Simulation summary

MnBr3 in P31; r²SCAN+rVV10; magnetic moment 1.0 μB/atom
LaPd₂Al₃ in No. 191; PBEsol; intrinsic resistivity at 300 K 16 uOhm cm
NaLiTe in No. 216; HSE06; calculated energy band gap 3.4 eV
sodium hexafluoroarsenate in No. 87; HSE06; calculated energy band gap 8.2 eV
CdNiF₆ in No. 148; r²SCAN+U; formation enthalpy -1.9 eV atom⁻¹
ScGa2 in Imma; a learned potential, quasi-harmonic to first order, on a structure that the potential relaxed and DFT didn't; orientationally averaged coefficient of linear thermal expansion α at 300 K from a machine-learned interatomic potential 15.4 ×10⁻⁶ K⁻¹; average Grüneisen parameter at 300 K from a machine-learning potential 1.71; thermal pressure coefficient at 300 K from a machine-learning potential 3.78 MPa/K; axial thermal expansivity along a at T = 300 K using a machine-learned force field 14.3 ×10⁻⁶ K⁻¹; coefficient of thermal expansion in the b direction at 300 K calculated with a machine learning interatomic potential 18.3 ×10⁻⁶ K⁻¹; thermal expansion coefficient along the c axis at 300 K from a machine-learned potential 13.6 ×10⁻⁶ K⁻¹
Cs₃In₄Bi₄ in No. 139; r²SCAN+rVV10; calculated energy band gap 0.0 eV
Cs₂Nb₃TcO₁₂ in No. 160; BEEF-vdW; average volume per atom 17 A^3/atom
Ag3AsBr6 in C2/m; r2SCAN; magnetic moment 0.0 μB/atom
Dy₂NiAs₂ in No. 166; PBEsol, quasi-harmonic to first order; direction-averaged linear CTE at 300 K from PBEsol 9.6 ×10⁻⁶ K⁻¹; DFT-PBEsol average linear TEC in the range 300–1000 K 10.0 ×10⁻⁶ K⁻¹; mode-averaged Grüneisen parameter at 300 K calculated with the PBEsol functional 1.47; α_V B_T (300 K, PBEsol) 2.94 MPa/K
BaHg2Bi in Fm-3m; r²SCAN+rVV10; calculated density 10.21 g/cm³; formation energy with respect to competing phases 28 meV/atom; atomisation energy per atom 2.14 eV atom⁻¹; DOS at the Fermi level 0.64 per eV per atom
GaSi2N2 in P-3m1, wavelength: 633, thickness: 10; PBEsol; b* value 35; chroma C* 36; fraction of incident solar radiation absorbed by a flat surface 40 %; light transmittance τ_v of a layer of thickness 10 nm under daylight illumination 74 %; bandwidth of hyperbolic dispersion 2.10 eV; polarization-dependent reflectance difference (633 nm) 58 points
LiBC in P63/mmc; r2SCAN; average volume per atom 8 A^3/atom
PrPt₄B in No. 191; the Hubbard-I limit (on PBEsol, with multiplets scaled to measurement); valency of the f-element ion within the Hubbard-I approximation 3; Hubbard-I charge-transfer energy Δ_CT (filled bands → f shell) 2.7 eV
SrTe3 in Im-3m; r2SCAN; average volume per atom 36 A^3/atom
Lu₂(CN₂)Cl₄ in No. 12; r²SCAN+D4; formation enthalpy -1.9 eV atom⁻¹
cesium germanium triiodide in No. 160; vdW-DF-cx; calculated density 4.72 g/cm³; formation energy with respect to competing phases 0 meV/atom
Sr₈Al₁₂O₂₁Te₂ in No. 6; r²SCAN with independent particles and HSE06's gap, at 589 nm; optical birefringence at λ = 589 nm (provided ħω is below the direct bandgap) 0.062; index of refraction at λ = 589 nm (if hν is below the direct bandgap) 1.88
NaBa₂Tl₉ in No. 123, wavelength: 633, thickness: 10; PBEsol, for the best-conducting or the mean polarisation; lowest plasmon energy (best-conducting or mean polarization) 9.44 eV
RbPt₂S₃ in No. 166; r²SCAN, of the electrons alone; refractive index 2.698
AuICl₄ in No. 12; rev-vdW-DF2; magnetic moment 0.0 μB/atom
zinc-blende BP in F-43m; HSE06, on the structure from r²SCAN, of the electrons alone, at long wavelengths; HSE06 refractive index 2.889; HSE06-calculated refractive-index anisotropy Δn 0.000 [experiment: refractive index 3.3 (at 496 nm, 298 K, Brewster angle)]
Mg2Ti4C3O3 in P-3m1; phonons alone in r²SCAN, at 300 K; mean free path of conduction electrons at 300 K with the r2SCAN meta-GGA 10.2 nm
GdNiB₄ in No. 65; r2SCAN (remark: the magnetic order is undecided); maximum magnetic moment on an individual atom 6.94 μ_B; magnetisation μ_0M 0.00 T; Fermi-level spin polarization magnitude 0.0 %; FM stabilisation energy against the most favourable competing order -3 meV per magnetic atom